Compound & Space group & Case & Theory & Volume [Å³ per atom] & experimental value \\
\hline
ordered In$_{0.75}$Al$_{0.25}$P & I$\bar{4}$2m & (100) in-plane biaxial strain of -0.8% & PET-OMAD-S (machine-learned potential) & 23.9 & - \\
cesium aluminum molybdate & P$\bar{3}$m1 & - & PBEsol & 18.0 & volume = 17.87 Å³/atom (diffraction) \\
silicon phosphide & R3m & uniaxial [1$\bar{1}$00] strain of +2% & SevenNet-l3i5+D3(BJ) (machine-learned potential) & 19.7 & unstrained SiP (Cmc21): volume = 20.64 Å³/atom (293 K, diffraction) \\
Pb$_{3}$SnTe$_{4}$ & R$\bar{3}$m & - & GFN1-xTB (tight binding) & 28.9 & - \\
ScTaN2O & Fmm2 & - & PBEsol & 12.4 & - \\
Tl$_{2}$BaSn$_{2}$Te$_{4}$ & C2/m & uniaxial [010] strain of +1.5% & r²SCAN+rVV10 & 36.0 & - \\
zirconium disulfide & P6$_{3}$mc & - & r²SCAN+rVV10 & 23.1 & - \\
KNaCa$_{2}$Cl$_{2}$Br$_{4}$ & Amm2 & - & SevenNet-0 (machine-learned potential) & 30.5 & - \\
ordered Ga$_{0.75}$Al$_{0.25}$N & R3m & - & SG4 & 11.1 & - \\
YZn2Ga2 & I4/mmm & at 4.5 GPa & SevenNet-l3i5 (machine-learned potential) & 17.7 & - \\
CsCaP & P4/nmm & (001) in-plane biaxial strain of -1% & PET-OMat-S (machine-learned potential) & 35.1 & - \\
TiAu$_{4}$ & I4/m & (110) in-plane biaxial strain of +1.6% & r²SCAN+D3(BJ)-ATM & 17.0 & - \\
In$_{3}$PSb$_{2}$ & P3m1 & - & OFR2 & 31.4 & - \\
Na3TiCo2O6 & C2/m & - & SevenNet-0 (machine-learned potential) & 10.8 & - \\
cubic double perovskite strontium aluminum niobate & - & - & LDA & 11.3 & - \\
InAl$_{2}$GaAs$_{2}$Sb$_{2}$ & Pm & (010) in-plane biaxial strain of +1.5% & PET-OMAD-S (machine-learned potential) & 27.6 & - \\
ZnZrIrNi & F$\bar{4}$3m & - & PBEsol & 14.7 & - \\
Bi3Sb2Te & P-3m1 & - & PBEsol & 31.6 & - \\
Mg2CdPd3Zn2 & Immm & - & HSE06 & 15.9 & - \\
VZn$_{5}$ & Cmmm & - & PBEsol & 13.6 & - \\
Cu2Sb & P63/mmc & - & r2SCAN & 16.7 & Cu2Sb (P4/nmm): volume = 16.28 Å³/atom (diffraction) \\
Heusler FeCo$_{2}$Ge & - & - & LDA & 10.9 & - \\
LaNiAl$_{4}$Ge$_{2}$ & R$\bar{3}$m & - & HSE12 & 19.4 & - \\
Ti$_{2}$NbZn & Cmmm & - & PBEsol & 15.9 & - \\